Simulation summary

[PBEsol+SOC] Co3Ni (P-6m2, #187), biaxially strained by -0.5% in the (0001) plane: density of states within about 0.2 eV of the Fermi energy = 0.982 states/eV per atom, largest local magnetic moment (spin contribution) = 1.628 μ_B, largest absolute orbital contribution to an atom's magnetic moment = 0.069 μ_B
[DFT-LDA] Ag2Co5Cu (Cmmm, #65): calculated band-gap energy = 0.00 eV
[PET-OMAD-S (machine-learned potential)] Mo3Ir2 (P4/mmm, #123): G_H = 97.52 GPa, isotropic Young's modulus in the Voigt–Reuss–Hill (VRH) scheme = 262.8 GPa, elastic stiffness constant C11 = 545.2 GPa, elastic stiffness constant C12 = 110.4 GPa, elastic stiffness constant C13 = 206.9 GPa, elastic stiffness constant C33 = 443.9 GPa
[MACE-MPA-0 (machine-learned potential)] AgRbLi2Te2 (P4mm, #99): elastic stiffness constant C11 = 48.65 GPa, elastic stiffness constant C12 = 11.47 GPa, elastic stiffness constant C13 = 17.27 GPa, elastic stiffness constant C33 = 35.50 GPa, elastic stiffness constant C44 = -8.05 GPa
[PET-MAD-S 1.6 (machine-learned potential)] φ-AgIn2, [001] axis strained uniaxially by -0.75%: strain energy = 0.219 meV/atom, stress along the uniaxial loading direction (positive for tension) = -0.425 GPa
[r²SCAN] La2BiTe (Cmme), -0.75% biaxial strain in the (001) plane: length of lattice vector a = 9.242 Å, lattice parameter b = 13.07 Å, unit-cell parameter c = 9.353 Å, crystal density = 7.226 g/cc, nearest-neighbor distance averaged over all atoms = 3.264 Å, minimum first-shell distance around Te = 3.267 Å
[GGA-PBEsol] Mg2ZnHgSe4 (Cm), +1% uniaxial strain along [100]: calculated band-gap energy = 0.95 eV
[GGA-PBEsol] Bi2Si3O9 (P6_3/m, #176), [1-100] axis strained uniaxially by -2.4%: average volume per atom = 13.6 Å³ per atom
[MACE-MPA-0 (machine-learned potential)] CoPt3GeSi3 (Pm, #6), biaxially strained by -2.4% in the (010) plane: average volume per atom = 14.5 Å³ per atom
[r²SCAN] Cu2B2S3Se (Pc, #7), [100] axis strained uniaxially by +1.5%: energy at which optical absorption first reaches 10 per micrometre = 3.035 eV, reflectance at 589 nm = 26.87 %, refractive index at 589 nm = 3.152, extinction coefficient k at 589 nm = 0.001, refractive index at 193 nm = 2.649, extinction coefficient k at 193 nm = 1.175
[GGA-PBEsol] Ta4Nb2C3 (P3m1, #156): elastic stiffness constant C33 = 498.2 GPa, elastic stiffness constant C44 = 119.3 GPa, Hill-averaged Poisson ratio = 0.277, longitudinal wave speed c_L in a polycrystal = 5.883 km s⁻¹, aggregate shear-wave velocity V_S = 3.269 km s⁻¹, elastic Debye temperature θ_D = 453.2 K
[evGW0@PBEsol] CsCN5O2 (Cc, #9): calculated direct band gap = 7.015 eV
[PBEsol+DMFT] VCoGe (Pnma, #62): largest long-lived d-shell local moment in the paramagnetic state = 0.388 μ_B, max. d-shell μ_inst = 1.956 μ_B, quasiparticle mass enhancement factor m*/m_b = 1.454
[evGW0@r2SCAN] Ba3HfSnO7 (I4mm, #107): calculated band-gap energy = 4.92 eV
[PET-OMAD-S (machine-learned potential)] La2AsPO8 (I-4, #82), +2% strain along the [100] axis, no transverse cell relaxation (remark: doubtful: the cells may differ in a second way, such as a distortion that only some of them made, so their differences needn't come from the stated change): strain energy = -0.507 meV/atom, stress along the uniaxial loading direction (positive for tension) = 2.812 GPa
[vdW-DF-cx] NaLi2Rh3S6 (R-3), -0.8% uniaxial strain along [0001]: hole conductivity effective mass (directional harmonic mean) = 1.290 mₑ
[GGA-PBEsol] Ti5VAg8 (Cmmm, #65), +2.4% (001) biaxial strain, out-of-plane dimension fixed (remark: not the ground state): nearest-neighbor distance averaged over all atoms = 2.776 Å, minimum first-shell distance around Ti = 2.760 Å, largest Ti–ligand distance in the first coordination shell = 3.315 Å
[OFR2] ScCuO3 (R-3c, #167): calculated band-gap energy = 0.00 eV
[HSE] Zr4Rh4SbAs3 (P-43m), -0.75% uniaxial strain along [001]: calculated direct band gap = 1.736 eV, hole conductivity effective mass (directional harmonic mean) = 0.353 mₑ, strain energy = 0.557 meV/atom, stress along the uniaxial loading direction (positive for tension) = -1.180 GPa
[HSE] ordered BeS0.5Se0.5 (I-42d, #122), biaxially strained by -3% in the (100) plane: calculated direct band gap = 3.362 eV, hole conductivity effective mass (directional harmonic mean) = 0.400 mₑ, strain energy = 15.68 meV/atom, mean in-plane stress (negative in compression) = -5.543 GPa
[rigid-ion Morse (force field)] ZnO (P3m1), +1.2% biaxial strain in the (0001) plane: average volume per atom = 11.8 Å³ per atom [experimental value: unstrained ZnO (P63mc): volume = 11.90 Å³/atom (293 K, diffraction)]
[MACE-MPA-0 (machine-learned potential)] CoMn (Pnma, #62): average volume per atom = 10.6 Å³ per atom
[MACE-MPA-0 (machine-learned potential)] PuSi3 (Pm-3m, #221) (remark: not the ground state): longitudinal wave speed c_L in a polycrystal = 4.805 km s⁻¹, aggregate shear-wave velocity V_S = 3.094 km s⁻¹, elastic Debye temperature θ_D = 398.4 K
[vdW-DF-C09] C24H12Br6 (P-1) (remark: doubtful: it includes the strain energy of another functional's geometry): E_form = 0.23 eV atom⁻¹
[DFT-LDA] Ir3Co (C2/m, #12), 120° spiral magnetic order: largest local magnetic moment (spin contribution) = 0.062 μ_B
[rev-vdW-DF2] AuGaSeTe (P-6m2, #187): density of states within about 0.2 eV of the Fermi energy = 0.386 states/eV per atom
[HSE12] Pb2SeTe (Imma): calculated band-gap energy = 0.71 eV [experimental value: PbSe0.5Te0.5 (alloy, Fm-3m): band gap = 0.3 eV (300 K, optical gap)]
[HSE] Cs3RhCl6 (R-3, #148): average volume per atom = 34.6 Å³ per atom
[r²SCAN] PbHfS3 (R-3, #148): calculated band-gap energy = 1.49 eV
[LDA+U] InCrBF6 (P1, #1), ↑↑↓ spin order: calculated band-gap energy = 2.17 eV
[GGA-PBEsol] Ni2Cu (P-3m1), -1.5% biaxial strain in the (0001) plane (remark: doubtful: differences from other cells or methods may come from unequal k-meshes, smearings or other settings): MAE per atom (> 0 for easy axis) = -0.074 meV/atom, K_u = -1.133 MJ/m³
[PET-OMat-S (machine-learned potential)] PbZn2SnSe4 (Pmmm, #47): minimum optical phonon frequency ω_min at the Γ point (imaginary modes negative) = -89.48 1/cm